MgHfO₃ (magnesium hafnate) (Pnma) was studied in MACE-MPA-0 (machine-learned potential), where its G_VRH equals 93.66 GPa, its E_Hill equals 237.5 GPa, its Poisson's ratio (Voigt–Reuss–Hill average) equals 0.268, its polycrystalline longitudinal sound velocity equals 6.384 km/s, its transverse sound velocity vt of the polycrystalline aggregate equals 3.595 km/s and its ΘD (elastic) equals 527.6 K.
ferrite (elemental iron) ((001) plane strained biaxially by -1%) was studied in EAM (force field), where its volume per atom equals 11.7 Å³/atom. Measurements on unstrained Fe (Im-3m) find a volume of 11.73 Å³/atom (diffraction).
Within PBE+D3(BJ), AlB₃N₄ (Imm2) (pressure: 1 GPa) is found to have a cell length a of 2.637 Å, a cell length b of 12.33 Å, a c lattice constant of 4.706 Å, a ρ of 2.505 g/cm^3, a mean nearest-neighbour distance of 1.499 Å and a distance from boron to the closest atom in its first coordination shell of 1.365 Å.
Within GGA-PBEsol, BaPbSn₂O₆ (barium lead tin oxide) (P4/mmm) is found to have a ΘD (elastic) of 457.8 K.